Simulation summary

- orthorhombic copper germanium selenide [Imm2]: r²SCAN average volume per atom 21.6 Å³/atom [experiment: Cu2GeSe3 (Cc): volume 21.48 Å³/atom (293 K, diffraction)]